DFT results

formula  space group  case  functional  result  expt.
Sc-Ta-Ag-Zn compound Sc15TaAg8Zn8  I4mm, no. 107  -  DFT (r2SCAN)  lattice constant a 9.521 Å; lattice constant c 13.38 Å  -
zinc-blende HgSe  F-43m  Ir substituting for Hg, 1 in 16  DFT (r2SCAN)  lattice constant a 6.155 Å; mean distance from the doped site to its 4 nearest neighbours 2.413 Å; change in volume per atom -1.351 %  -
chalcopyrite-type ZnSnSb2  -  Ag atom occupying a Sn lattice site (Ag_Sn), 1 of 8 replaced  DFT (r2SCAN)  lattice constant a 6.305 Å; lattice constant c 12.53 Å; mean distance from the doped site to its 4 nearest neighbours 2.713 Å; change in volume per atom -1.329 %  -
Y4HfN5 (yttrium hafnium nitride)  I4/m, no. 87  B atom occupying a N lattice site (B_N) (next to 2 Hf and 4 Y), 1 of 15 replaced  DFT (r2SCAN)  lattice constant a 7.644 Å; lattice constant c 4.851 Å; mean distance from the doped site to its 6 nearest neighbours 2.428 Å; change in volume per atom 2.084 %  -
Ba4SrB3N6  Im-3m, no. 229  Ca atom occupying a Ba lattice site (Ca_Ba), 1 of 8 replaced  DFT (r2SCAN)  lattice constant a 7.934 Å; mean distance from the doped site to its 6 nearest neighbours 2.656 Å; change in volume per atom -2.633 %  -
U3Pd3Sb4 (uranium palladium antimonide)  I-43d, no. 220  As atom occupying a Sb lattice site (As_Sb), 1 of 16 replaced  DFT-PBEsol  lattice constant a 9.565 Å; mean distance from the doped site to its 3 nearest neighbours 2.614 Å; change in volume per atom -0.683 %  -
V2P (vanadium phosphide)  Pnma, no. 62  Nb atom occupying a vanadium lattice site (Nb_V) (13-fold site), x_Nb = 12.5%  DFT (r2SCAN)  lattice constant a 6.210 Å; lattice constant b 3.301 Å; lattice constant c 7.561 Å; mean distance from the doped site to its 13 nearest neighbours 2.800 Å; change in volume per atom 2.977 %  -
Ge2Sb2SeTe4  Cm, no. 8  Sn atom occupying a Sb lattice site (Sn_Sb) (next to 2 Se and 4 Te), 1 of 8 replaced  DFT (r2SCAN)  lattice constant a 13.51 Å; lattice constant b 5.971 Å; lattice constant c 9.528 Å; mean distance from the doped site to its 6 nearest neighbours 3.089 Å; change in volume per atom 0.462 %  -
MgCo  Fd-3m  Cu substituting for Co (site 1 of 2), 1 in 12  DFT-PBEsol  lattice constant a 11.23 Å; mean distance from the doped site to its 6 nearest neighbours 2.430 Å; change in volume per atom 0.809 %  -
ZrTiTe4  P2/m  -  rVV10  lattice constant a 6.667 Å; lattice constant b 3.928 Å; lattice constant c 6.805 Å  c = 6.55 Å (X-ray diffraction, on the paper's own axes)
Hf-Pd-Ag compound Hf3Pd12Ag  P4/mmm, no. 123  -  DFT (r2SCAN)  lattice constant a 3.975 Å; lattice constant c 15.94 Å  -
Sn2GeS3Se3  P3m1, no. 156  As atom occupying a S lattice site (As_S) (site 2 of 3), 1 of 12 replaced  r²SCAN+D3(BJ)  lattice constant a 3.686 Å; lattice constant c 18.27 Å; mean distance from the doped site to its 3 nearest neighbours 2.437 Å; change in volume per atom 1.210 %  -
Pd-Ag-Cu compound Pd3AgCu2  P-3m1, no. 164  -  DFT (r2SCAN)  lattice constant a 2.751 Å; lattice constant c 13.03 Å  -
Y8Te (yttrium telluride)  P-62m, no. 189  -  DFT (r2SCAN)  lattice constant a 9.282 Å; lattice constant c 3.868 Å  -
Fe13Ge3 (iron germanide)  Pm-3m, no. 221  Be atom occupying a Fe lattice site (Be_Fe) (site 1 of 4), 1 of 26 replaced  DFT (r2SCAN)  lattice constant a 5.746 Å; mean distance from the doped site to its 8 nearest neighbours 2.424 Å; change in volume per atom -0.915 %  -
chalcopyrite AlAgTe₂  -  beryllium substituting for silver, on 1 of 10 sublattice sites  DFT-PBEsol  lattice constant a 6.235 Å; lattice constant c 12.20 Å; mean distance from the doped site to its 4 nearest neighbours 2.487 Å; change in volume per atom -0.766 %  -